Simulation summary

Experimentally, unstrained AgF (Fm-3m) has a volume of 14.89 Å³/atom (diffraction). Calculations on rock-salt AgF (space group Fm-3m) (+1% biaxial strain in the (110) plane) with AM05 yield a mean atomic volume of 14.8 Å³ per atom.
Calculations on ordered Hf₀.₅Ti₀.₅MoN₂ (space group Pmm2) with DFT (r2SCAN) yield a mean atomic volume of 10.2 Å³ per atom.